Computed values

We ran MACE-MPA-0 (machine-learned potential) on SnSiS4 (C2) (remark: without LO-TO splitting) and found that its highest zone-center phonon frequency is 467 cm-1.
When AlAs₃GaIn (Cm) is calculated with MACE-MPA-0 (machine-learned potential) (remark: without LO-TO splitting), the highest zone-center phonon frequency is 326 cm-1.
When Bi₂O₆ScTi (R3) is calculated with PET-OMat-S (machine-learned potential) (remark: without LO-TO splitting), the highest zone-center phonon frequency is 623 cm-1.
Measurements on unstrained TiO2 (rutile, P42/mnm) find a highest zone-centre phonon of 826 cm⁻¹ (B2g, highest Raman-active mode). When rutile titania (biaxial ε_∥ = +2.4%, (001) plane) is calculated with GGA-PBEsol (remark: without LO-TO splitting), the highest zone-center phonon frequency is 752 cm-1.
When rhombohedral IKO₃ is calculated with GGA-PBEsol (remark: without LO-TO splitting), the highest zone-center phonon frequency is 688 cm-1.
We ran PET-MAD-S 1.6 (machine-learned potential) on Cu₂GaInO₄ (P2/m) (-3% strain along the [100] axis, no transverse cell relaxation) (remark: without LO-TO splitting) and found that its highest zone-center phonon frequency is 710 cm-1.
We ran PET-OMAD-S (machine-learned potential) on GeO₈SiW₂ (Pmmm) (remark: without LO-TO splitting) and found that its highest zone-center phonon frequency is 810 cm-1.
When ordered Sc₀.₅In₀.₅N (R-3m) (+1.5% [0001] uniaxial strain) is calculated with GGA-PBE (remark: without LO-TO splitting), the highest zone-center phonon frequency is 558 cm-1.
We ran r²SCAN on C₄TaV₃ (Pm-3m) (remark: without LO-TO splitting) and found that its highest zone-center phonon frequency is 747 cm-1.
We ran MACE-MPA-0 (machine-learned potential) on Pt4SiGe3 (Pm) (remark: without LO-TO splitting) and found that its highest zone-center phonon frequency is 338 cm-1.
When SrLaZnNbO6 (F-43m) is calculated with GGA-PBE (remark: without LO-TO splitting), the highest zone-center phonon frequency is 807 cm-1.
We ran MACE-MPA-0 (machine-learned potential) on HfSe₆Zr₂ (Immm) (remark: without LO-TO splitting) and found that its highest zone-center phonon frequency is 196 cm-1.
Experimentally, unstrained LiC (Immm) has a highest zone-centre phonon of 1872 cm⁻¹ (powder, Raman at room temperature). We ran GGA-PBEsol on LiC (Immm) (+2.4% biaxial strain in the (001) plane) (remark: without LO-TO splitting) and found that its highest zone-center phonon frequency is 1869 cm-1.
When AlB₂InP₄ (Amm2) (+2% [001] uniaxial strain) is calculated with GGA-PBEsol (remark: without LO-TO splitting), the highest zone-center phonon frequency is 653 cm-1.
We ran PET-MAD-S 1.6 (machine-learned potential) on Zn2GeSiN4 (Pc) (remark: without LO-TO splitting) and found that its highest zone-center phonon frequency is 861 cm-1.
Measurements on unstrained Si (Fd-3m) find a highest zone-centre phonon of 520 cm⁻¹ (Raman scattering). When silicon-XII (+0.5% [0001] uniaxial strain) is calculated with PET-OMAD-S (machine-learned potential) (remark: without LO-TO splitting), the highest zone-center phonon frequency is 484 cm-1.
When a freestanding sheet of BiSbSe₃ (both in-plane lattice constants changed by +1.5%) is calculated with PET-OMAD-S+D3(BJ) (machine-learned potential) (remark: without LO-TO splitting), the highest zone-center phonon frequency is 208 cm-1.
We ran MACE-MPA-0+D3(BJ) (machine-learned potential) on a freestanding sheet of platinum(IV) oxide (PtO₂) (both in-plane lattice constants changed by -1.6%) (remark: without LO-TO splitting) and found that its highest zone-center phonon frequency is 571 cm-1.
When SrFe2HfO6 (P4/mmm) is calculated with MACE-MPA-0 (machine-learned potential) (remark: without LO-TO splitting), the highest zone-center phonon frequency is 682 cm-1.
We ran GGA-PBE on TaW₂ (Fmmm) (+1.5% biaxial strain parallel to (001), zero out-of-plane strain) (remark: without LO-TO splitting) and found that its highest zone-center phonon frequency is 180 cm-1.
We ran GFN1-xTB (tight binding) on rock-salt titanium mononitride (Fm-3m) (+2% strain along the [001] axis, no transverse cell relaxation) (remark: without LO-TO splitting) and found that its highest zone-center phonon frequency is 287 cm-1.
We ran PET-MAD-S 1.6 (machine-learned potential) on CGe₄Si₃Sn₂ (R3m) (remark: without LO-TO splitting) and found that its highest zone-center phonon frequency is 619 cm-1.
We ran GGA-PBE on RbCdF3 (Pm-3m) (on the lattice of CsCdF3) (remark: without LO-TO splitting) and found that its highest zone-center phonon frequency is 338 cm-1.
When Th₂Zn₁₇ (R-3m) is calculated with MACE-MPA-0 (machine-learned potential) (remark: without LO-TO splitting), the highest zone-center phonon frequency is 217 cm-1.
We ran GGA-PBEsol on SrAlSnH (P3m1) (remark: without LO-TO splitting) and found that its highest zone-center phonon frequency is 1264 cm-1.
We ran GGA-PBE on HfTi3O8 (Immm) (remark: without LO-TO splitting) and found that its highest zone-center phonon frequency is 774 cm-1.
We ran PET-OMAD-S (machine-learned potential) on delafossite CuRhO2 (R-3m) (+3.6% biaxial strain in the (0001) plane, other dimensions held) (remark: without LO-TO splitting) and found that its highest zone-center phonon frequency is 634 cm-1.
We ran GGA-PBEsol on Al₂Ge₂La (P-3m1) (biaxial ε_∥ = +0.75%, (0001) plane) (remark: without LO-TO splitting) and found that its highest zone-center phonon frequency is 287 cm-1.
We ran r²SCAN on AlInO₅Zn₂ (P6₃/mmc) (biaxial ε_∥ = +2%, (0001) plane) (remark: without LO-TO splitting) and found that its highest zone-center phonon frequency is 763 cm-1.
Experimentally, SiO2 (P42/mnm) has a highest zone-centre phonon of 966.2 cm⁻¹ (Raman). We ran non-SCC DFTB (tight binding) on silicon dioxide (SiO₂) (Imma) (remark: without LO-TO splitting) and found that its highest zone-center phonon frequency is 1254 cm-1.
We ran SevenNet-l3i5 (machine-learned potential) on Ge6S3Se2Te (P4/mmm) (remark: without LO-TO splitting) and found that its highest zone-center phonon frequency is 196 cm-1.
Measurements on CaF2 (fluorite, Fm-3m) find a highest zone-centre phonon of 320 cm⁻¹ (Raman spectroscopy). When calcium fluoride (CaF₂) (Pnnm) is calculated with r2SCAN+D4 (remark: without LO-TO splitting), the highest zone-center phonon frequency is 439 cm-1.